First-principles data

We ran WC on cubic Cu4RuNb [No. 216] and found that its density of states within about 0.2 eV of the Fermi level is 0.607 states/eV per atom.
When hexagonal Au2Ba [No. 191] is calculated with rMS-RPBEl, the energy of formation is -0.74 eV/atom.
We ran rSCAN on vacancy-ordered double perovskite Rb2TeBr6 [Fm-3m] (on the lattice of Cs2TeBr6) and found that its computed smallest direct gap is 2.475 eV.
When Sr2SbSnP [P21/m] is calculated with evGW@r²SCAN, the computed band gap is 1.14 eV.
When monoclinic La2Y2PSbBi2 [No. 10] is calculated with HSE, the density of states within about 0.2 eV of the Fermi level is 0.086 states/eV per atom.
We ran HSE on orthorhombic Ru3W [No. 65] (on the lattice of WMo3) and found that its computed band gap is 0.00 eV.
When rhombohedral WSTe [No. 160] (+2% biaxial strain in the (0001) plane) is calculated with r²SCAN+D3(BJ), the computed smallest direct gap is 1.426 eV.
When rhombohedral titanium monofluoride (TiF) [No. 166] (at 1.5 GPa) is calculated with HSE06+D3(BJ), the density of states within about 0.2 eV of the Fermi level is 0.208 states/eV per atom and the mean Fermi velocity is 1.390 10⁵ m/s.
We ran LDA on CuAu2SbSe4 [I-4] (remark: doubtful: it includes the strain energy of another functional's geometry) and found that its energy of mixing from Cu3SbSe4 and Au3SbSe4 in the I-42m structure is 2.185 meV/atom.
When monoclinic Ag2La2O5 [No. 12] (-1.5% biaxial strain in the (100) plane) is calculated with r²SCAN, the density of states within about 0.2 eV of the Fermi level is 0.268 states/eV per atom and the mean in-plane stress, positive in tension is -3.248 GPa.
We ran r²SCAN on rhombohedral GaIn4P3Sb2 [No. 160] (+1.6% biaxial strain in the (11-20) plane, other dimensions held) and found that its mean distance to the nearest neighbour is 2.616 Å, its shortest distance from Sb to its first shell of neighbours is 2.686 Å and its longest distance from Sb to its first shell of neighbours is 2.863 Å.
We ran r²SCAN on cubic SnCaF6 [No. 225] (remark: without LO-TO splitting) and found that its top optical phonon is 630 cm-1.
We ran GGA-PBEsol on tetragonal Ni2ReTi3 [No. 123] (+3% uniaxial strain along [100], other dimensions held) and found that its density of states within about 0.2 eV of the Fermi level is 1.100 states/eV per atom, its energy relative to the unstrained cell is 10.86 meV/atom and its uniaxial stress, positive in tension is 8.026 GPa.
When orthorhombic CdZnLa2Cs2Te6 [No. 38] is calculated with r²SCAN, the hole mass (harmonic mean over directions) is 0.528 m_e, the highest zone-centre vibration of the computed cell is 183.9 cm⁻¹ and the energy of mixing from CsLaCdTe3 and CsLaZnTe3 in the Cmcm structure is 0.564 meV/atom.
When monoclinic VMgO2 [No. 12] (+2% uniaxial strain along [100]) is calculated with HSE, the computed band gap is 2.71 eV.
When tetragonal Nb2MgSi2 [No. 127] is calculated with r²SCAN, the energy of formation is -0.47 eV/atom.
We ran SevenNet-0 (machine-learned potential) on tetragonal GaZnMgAgS4 [No. 82] and found that its volume is 21.9 Å³/atom.
We ran TM on FeB-type manganese monoboride (+2% biaxial strain in the (100) plane, other dimensions held) and found that its density of states within about 0.2 eV of the Fermi level is 0.358 states/eV per atom, its spin polarisation near the Fermi level is 20.44 % and its largest spin moment on one atom is 2.085 μB.
When monoclinic Zn3MgS2Te2 [No. 6] is calculated with r²SCAN, the mean electron mass is 0.17 m_e.
We ran PBEsol+DMFT on L12 SnPd3 (+1% biaxial strain in the (110) plane) and found that its largest lasting moment of a d shell in the paramagnet is 0.000 μB, its largest instantaneous moment of a d shell is 0.674 μB and its mass enhancement of the quasiparticles is 1.027.
We ran rVV10 on monoclinic NiCo2Ru2 [No. 10] and found that its density of states within about 0.4 eV of the Fermi level is 1.279 states/eV per atom, its spin polarisation near the Fermi level is -30.11 % and its largest spin moment on one atom is 1.686 μB.
When trigonal PtHf2S5Se [No. 156] (+2% uniaxial strain along [1-100]) is calculated with rVV10, the energy relative to the unstrained cell is 3.586 meV/atom and the uniaxial stress, positive in tension is 2.609 GPa.
When tetragonal Mo4Ta [No. 139] is calculated with GGA-PBEsol, the volume is 15.7 Å³/atom.
We ran HSE on cubic Mo4ZrHf [No. 216] and found that its density of states within about 0.2 eV of the Fermi level is 0.390 states/eV per atom.
When cubic PbRhTiLi [No. 216] (at 5 GPa) is calculated with rev-vdW-DF2, the volume is 15.5 Å³/atom.
We ran r²SCAN on TeO2 [Fdd2] (remark: without LO-TO splitting) and found that its top optical phonon is 757 cm-1. When TeO2 (P41212) is measured, the highest zone-centre phonon is 786 cm⁻¹ (at 85 K, by Raman scattering, on a single crystal).
When tetragonal In3AgSb2Te2 [No. 115] (+2% biaxial strain in the (001) plane) is calculated with GAM, the volume is 38.9 Å³/atom.
When CsIO3 [R3m] is calculated with GGA-PBEsol, the lowest optical phonon at the zone centre (negative if imaginary) is 78.54 cm⁻¹, the mean electronic relative permittivity is 3.699, the long-wavelength refractive index (mean over directions) is 1.923 and the birefringence (extraordinary less ordinary index) is -0.133.
When tetragonal CaBaTe2 [No. 123] is calculated with PET-OMAD-S+D3(BJ) (machine-learned potential), the volume is 35.6 Å³/atom.
We ran PBEsol on HSE06 bands+SOC on wurtzite boron phosphide (remark: doubtful) and found that its hole mobility at 300 K (in the basal plane) is 2147 cm²/(V s), its hole mobility at 300 K (along c) is 1714 cm²/(V s), its hole mobility at 300 K (in the strained plane, on average) is 1930 cm²/(V s) and its hole mobility at 300 K (normal to the strained plane) is 2147 cm²/(V s). When BP (F-43m) is measured, the hole mobility is 500 cm²/(V s) (300 K, drift mobility, purest material) and the hole mobility is 500 cm²/(V s) (1e+18 carriers per cm³, 295 K). When BP (zincblende, F-43m) is measured, the hole mobility is 500 cm²/(V s) (300 K, heavy holes).
When tetragonal AlInLa2 [No. 123] is calculated with PET-MAD-S 1.6 (machine-learned potential) (remark: doubtful: it relaxed to a cell whose proportions differ from the given one's by over 8%), the lowest optical phonon at the zone centre (negative if imaginary) is 73.41 cm⁻¹.
When cubic PdFe4Ti [No. 216] is calculated with r²SCAN (remark: doubtful), the density of states within about 0.2 eV of the Fermi level is 0.774 states/eV per atom, the spin polarisation near the Fermi level is -70.05 % and the largest spin moment on one atom is 2.723 μB.